Measurements on Ca2PI (R-3m) at ambient pressure find a volume of 29.75 Å³/atom (diffraction). At the PET-OMat-S (machine-learned potential) level, Ca2PI [R-3m] (at 4 GPa) shows a mean atomic volume of 27.2 Å³ per atom.

Experimentally, CeO2 (Fm-3m) has a volume of 13.18 Å³/atom (298 K, diffraction). At the SevenNet-l3i5 (machine-learned potential) level, ceria (CeO2) [Fm-3m, No. 225] shows a mean atomic volume of 13.6 Å³ per atom.

Measurements on unstrained Na2Te (Fm-3m) find a volume of 32.60 Å³/atom (diffraction). According to rev-vdW-DF2, cubic Na2Te [Fm-3m, No. 225] (-1.6% [110] uniaxial strain) has a mean atomic volume of 31.7 Å³ per atom.

According to LDA, tetragonal GaAl2P3 [I-4m2, No. 119] (-0.8% [001] uniaxial strain) (remark: doubtful) has an effective mass of electrons of 0.34 m0.

According to PBEsol, rhombohedral MgTiSe3 [R-3, No. 148] (remark: doubtful: the gap is so narrow that the bands may be inverted) has an effective mass of electrons of 0.93 m0.

At the MACE-MPA-0 (machine-learned potential) level, cubic NbW7 [Im-3m, No. 229] shows an E_form of -0.03 eV/atom.

At the PBE+SOC level, Rb [Im-3m] (at 4.5 GPa) shows a density of states within about 0.2 eV of the Fermi energy of 0.937 states/eV per atom and a Fermi-surface average of v_F of 5.643 10⁵ m/s.

According to PBE, NiTe [P63/mmc] (on the lattice of PdTe) has a magnetic moment per atom of 0.00 μB/atom.

At the PBEsol level, trigonal SrGaSnH [P3m1, No. 156] shows an elastic stiffness constant C33 of 53.54 GPa, an elastic stiffness constant C44 of 32.82 GPa, an isotropic Poisson ratio (VRH) of 0.196, a longitudinal wave velocity of the polycrystalline aggregate of 4.064 km s⁻¹, a polycrystalline transverse sound velocity of 2.500 km s⁻¹ and a Debye characteristic temperature from elastic data of 296.4 K.

Experiment gives unstrained Pt (Fm-3m) a resistivity of 10 μΩ cm (293 K, wire). According to PBEsol, Pt [Fm-3m] (-1.2% biaxial strain in the (001) plane) has a bulk resistivity at room temperature of 7.8 micro-ohm cm.

According to PBEsol, tetragonal TaNbC2 [P4/mmm, No. 123] has a (ρλ)_avg over directions of 7.161 10⁻¹⁶ Ω m², a basal-plane resistivity scaling figure of merit (ρ_0λ) of 7.204 10⁻¹⁶ Ω m², a ρ_0λ along c of 7.078 10⁻¹⁶ Ω m², an isotropic Poisson ratio (VRH) of 0.207, a longitudinal wave velocity of the polycrystalline aggregate of 7.637 km s⁻¹ and a polycrystalline transverse sound velocity of 4.642 km s⁻¹.

At the PBEsol level, trigonal LaAl2Ge2 [P-3m1, No. 164] (-1% [0001] uniaxial strain) shows a density of states within about 0.2 eV of the Fermi energy of 0.363 states/eV per atom, a Drude ħω_p (rms average over x, y and z) of 4.405 eV, a ħω_p,ab of 5.206 eV, a Drude plasma energy ħω_p along the c axis of 2.005 eV, a (ρλ)_avg over directions of 17.77 10⁻¹⁶ Ω m² and a basal-plane resistivity scaling figure of merit (ρ_0λ) of 13.07 10⁻¹⁶ Ω m².